Calculated properties

DFT-r2SCAN run on BiSbTeSe₂ (R3m) (remark: of the electrons alone, at long wavelengths) finished: optical index n = 4.29, linear birefringence = 1.37
DFT-PBE run on wurtzite zinc sulphide (P6₃mc) (remark: of the electrons alone, at long wavelengths) finished: optical index n = 2.42, linear birefringence = 0.0234 [expt.: ZnS (cubic, F-43m): refractive index 2.35 (at 633 nm, bulk); ZnS (wurtzite, P63mc): size of the birefringence 0.004 (single crystal, at 1400 nm)]
DFT-r2SCAN run on perovskite praseodymium scandate (remark: of the electrons alone, at long wavelengths) finished: optical index n = 2.14, linear birefringence = 0.0533 [expt.: PrScO3 (Pnma): refractive index 2.2 (film, ellipsometry at 400 nm)]
r2SCAN+D3 run on huanzalaite (magnesium tungstate) (remark: of the electrons alone, at long wavelengths) finished: optical index n = 2.03, linear birefringence = 0.212 [expt.: refractive index 2.167 (at 1064 nm, greatest principal value, prisms)]
r2SCANh run on indium(I) bromide (InBr) (Cmcm) (remark: of the electrons alone, at long wavelengths) finished: optical index n = 2.53, linear birefringence = 0.238
DFT-r2SCAN run on tetragonal spinel lithium zinc niobate, structure relaxed with r2SCAN+D4 (remark: of the electrons alone, at long wavelengths) finished: optical index n = 2.06, linear birefringence = 0.0438
HSEsol run on CTGS (CTGS) (remark: of the electrons alone, at long wavelengths) finished: optical index n = 1.78, linear birefringence = 0.0603
DFT-HSE06 run on eskolaite (chromium(III) oxide), structure relaxed with r2SCAN+D4 (remark: on the structure from r²SCAN+D4, of the electrons alone, at long wavelengths) finished: optical index n = 2.30, linear birefringence = 0.0443 [expt.: refractive index 2.5 (at 671 nm)]
HSEsol run on BaSm2ZnO5 (Pnma) (remark: of the electrons alone, at long wavelengths) finished: optical index n = 2.03, linear birefringence = 0.0237
HSEsol run on gallium arsenide (GaAs) (remark: of the electrons alone, at long wavelengths) finished: optical index n = 3.29, linear birefringence = 0.000 [expt.: refractive index 3.43 (single crystal, infrared)]
r2SCAN0 run on ZnY₂BaO₅ (Pnma) (remark: of the electrons alone, at long wavelengths) finished: optical index n = 1.95, linear birefringence = 0.0162
r2SCAN+D3 run on monoclinic gallium telluride (remark: of the electrons alone, at long wavelengths) finished: optical index n = 2.93, linear birefringence = 0.372
DFT-r2SCAN run on X2-Y2SiO5 (C2/c), on the r2SCAN+rVV10 structure (remark: of the electrons alone, at long wavelengths) finished: optical index n = 1.82, linear birefringence = 0.0288 [expt.: refractive index 1.8 (monoclinic C, single crystal)]
DFT-r2SCAN run on diamond cubic Si (Fd-3m) (remark: of the electrons alone, at long wavelengths) finished: optical index n = 3.39 [expt.: refractive index 3.44 (bulk)]
PBE0 run on T′-neodymium cuprate (I4/mmm) (remark: of the electrons alone, at long wavelengths) finished: optical index n = 2.16, linear birefringence = 0.262
r2SCAN with independent particles and G0W0's gap, at 589 nm run on β-Ga2O3 (C2/m), on the r2SCAN structure finished: optical index n = 1.84, linear birefringence = 0.0227 [expt.: refractive index 1.95 (β, at 800 nm, approximate, anisotropy very small)]
BLYP run on tetragonal barium tungstate (remark: of the electrons alone, at long wavelengths) finished: optical index n = 1.81, linear birefringence = 0.00516 [expt.: refractive index 1.84]
DFT-PBE run on corundum-type Mg4Ta2O9 (P-3c1) (remark: of the electrons alone, at long wavelengths) finished: optical index n = 1.95, linear birefringence = 0.0195
r2SCAN+U with independent particles and HSE06's gap, at long wavelengths run on perovskite rubidium manganese fluoride (Pm3̄m), r2SCAN+U relaxed structure finished: optical index n = 1.51, linear birefringence = 0.000 [expt.: refractive index 1.459]
PBE0 run on lithium triniobate (LiNb₃O₈) (P2₁/c) (remark: of the electrons alone, at long wavelengths) finished: optical index n = 2.17, linear birefringence = 0.0943
DFT-r2SCAN run on zinc telluride (ZnTe), structure relaxed with r2SCAN+D4 (remark: of the electrons alone, at long wavelengths) finished: optical index n = 2.80, linear birefringence = 0.000 [expt.: refractive index 3.1 (300 K, near the band gap, on its long-wavelength side)]
DFT-r2SCAN run on BaTi4O9 (Pmmn), on the r2SCAN+D4 structure (remark: of the electrons alone, at long wavelengths) finished: optical index n = 2.28, linear birefringence = 0.0726 [expt.: refractive index 2.38 (orthorhombic, at 589 nm, least principal value)]
r2SCAN+rVV10 with independent particles and HSE06's gap run on alpha-SnSe (Pnma), on the r2SCAN+rVV10 structure (remark: at long wavelengths) finished: optical index n = 3.84, linear birefringence = 0.190 [expt.: refractive index 3.595 (long-wavelength limit, n infinity)]
DFT (LDA) run on scheelite-type lithium gadolinium fluoride (remark: of the electrons alone, at long wavelengths) finished: optical index n = 1.59, linear birefringence = 0.0488